Simulation summary

Experimentally, unstrained SiC (2H (wurtzite), P63mc) has a = 3.08, c = 5.05 Å. Experimentally, unstrained SiC (2H wurtzite, P63mc) has a density of 3.2 g/cm³ (single crystal, X-ray density, X-ray diffraction). wurtzite silicon carbide (+1% biaxial strain in the (0001) plane) was studied in PBEsol, where its unit-cell parameter a equals 3.106 Å, its c-axis lattice parameter equals 5.037 Å, its ρ equals 3.164 g/cm³, its average nearest-neighbor distance equals 1.897 Å, its distance from silicon to the closest atom in its first coordination shell equals 1.897 Å and its distance from silicon to the furthest atom in its first coordination sphere equals 1.899 Å. SiGe (P-6m2) was studied in PET-MAD-S 1.6 (machine-learned potential), where its volume equals 21.4 Å³/atom. Experimentally, ScAg (Pm-3m) at ambient pressure has a volume of 19.86 Å³/atom (diffraction). Within PBEsol, B2 ScAg (Pm-3m) (at 7.5 GPa) is found to have a volume of 18.0 Å³/atom. MgZn2S3 (P3m1) was studied in HSE06, where its computed Eg (direct) equals 3.601 eV. Y2Si (R-3m) was studied in LDA, where its volume equals 27.5 Å³/atom. Measurements on TlInTe2 (I4/mcm) find a bulk modulus of 19.4 GPa (tetragonal TlSe-type (B37), powder, high-pressure synchrotron XRD). Within PET-OMAD-S (machine-learned potential), TlSe-type TlInTe2 (I4/mcm) is found to have a compression modulus of 24 GPa. When KH (Fm-3m) is measured, the volume is 23.15 Å³/atom (diffraction). Within PBEsol, KH (Fm-3m) is found to have a volume of 22.0 Å³/atom. Within r²SCAN, HfTi2CN2 (P-3m1) is found to have a C33 of 488.0 GPa, a C44 of 193.7 GPa, a direction-averaged Drude plasma frequency of 5.785 eV, a ħω_p,ab of 6.406 eV, a bare c-axis plasma frequency ωp,c of 4.284 eV and a ρ0λ averaged over transport directions of 9.901 10⁻¹⁶ Ω m².